GGA-PBEsol gives monoclinic BaC$_{2}$ (barium dicarbide) (No. 15) a volume of 22.7 Å³/atom.
GGA-PBE gives triclinic Nb$_{2}$O$_{10}$TaV (No. 1) (-1.5% (010) biaxial strain) a volume of 13.6 Å³/atom.
PBE+D3 predicts that cubic In$_{3}$Lu (No. 221) (-2.4% (001) biaxial strain) has a volume of 23.1 Å³/atom. As measured, unstrained In3Lu (Pm-3m) has a volume of 23.59 Å³/atom (diffraction).
optB88-vdW gives GeSn2N4 (Pm) a volume of 15.5 Å³/atom.
DFT-LDA gives cubic CsPbCl3 (Pm-3m) a volume of 33.5 Å³/atom. When CsPbCl3 (Pm-3m) is measured, the volume is 35.22 Å³/atom (diffraction).
GGA-PBEsol predicts that orthorhombic CoGePdSi (No. 31) has a volume of 13.6 Å³/atom.
PW91 predicts that CsCl-type TlBr (Pm-3m) has a volume of 32.9 Å³/atom. In the lab, TlBr (Pm-3m) shows a volume of 31.52 Å³/atom (diffraction).
GGA-PBEsol gives tetragonal Al$_{8}$CoLu$_{2}$ (No. 123) (pressure: 12 GPa) a volume of 15.4 Å³/atom.
DFT-LDA predicts that zinc-blende cadmium(II) selenide has a volume of 27.0 Å³/atom. As measured, CdSe (P63mc) has a volume of 28.05 Å³/atom (diffraction).
GGA-PBEsol gives cubic In (indium metal) (No. 220) (-1% (001) biaxial strain) a volume of 25.5 Å³/atom. When unstrained In (I4/mmm) is measured, the volume is 26.14 Å³/atom (diffraction).
GGA-PBE gives tetragonal CdCuO$_{4}$Pb$_{2}$ (No. 123) (pressure: 3 GPa) a volume of 16.5 Å³/atom.
GGA-PBEsol predicts that orthorhombic HfN$_{3}$NbZr (No. 44) (uniaxial strain ε = +1% along [100]) has a volume of 11.3 Å³/atom.
LDA+U predicts that monoclinic O$_{9}$Pb$_{3}$TiZr$_{2}$ (No. 6) has a volume of 13.5 Å³/atom.
SevenNet-0+D3(BJ) (machine-learned potential) gives rhombohedral AsI$_{3}$ (arsenous iodide) (No. 148) (pressure: 2 GPa) a volume of 33.5 Å³/atom. Experiment gives AsI3 (R-3) at ambient pressure a volume of 40.19 Å³/atom (diffraction).
GGA-PBE gives C40 VSi2 (P6422) (-3% uniaxial strain along [11-20]) a volume of 12.5 Å³/atom. As measured, unstrained VSi2 (P6422) has a volume of 12.82 Å³/atom (diffraction).
GGA-PBEsol predicts that monoclinic GeHf$_{2}$O$_{8}$Si (No. 5) has a volume of 23.8 Å³/atom.
PBE+D3 predicts that tetragonal AgBrClLi (No. 123) has a volume of 21.3 Å³/atom.
non-SCC DFTB (tight binding) gives 3C-SiC (F-43m) (-1% biaxial strain in the (001) plane) a volume of 10.4 Å³/atom. Experimentally, unstrained SiC (F-43m) has a volume of 10.35 Å³/atom (diffraction).
GGA-PBEsol predicts that rhombohedral Co$_{3}$GeS$_{2}$Sn (No. 166) has a volume of 14.0 Å³/atom.
GGA-PBEsol predicts that Hf3V3C4 (P3m1) has a volume of 12.5 Å³/atom.
SevenNet-0 (machine-learned potential) predicts that monoclinic Cd$_{2}$Mg$_{5}$O$_{7}$ (No. 12) has a volume of 10.9 Å³/atom.
GGA-PBE gives cubic Ga$_{4}$Mn (No. 229) a volume of 17.7 Å³/atom.
DFT-LDA gives orthorhombic BaSrTi$_{2}$O$_{6}$ (BST 50/50) (No. 38) (+3% (001) biaxial strain) a volume of 12.4 Å³/atom.
r²SCAN predicts that orthorhombic Ag$_{2}$Nb$_{3}$S$_{6}$Te (No. 38) has a volume of 19.7 Å³/atom.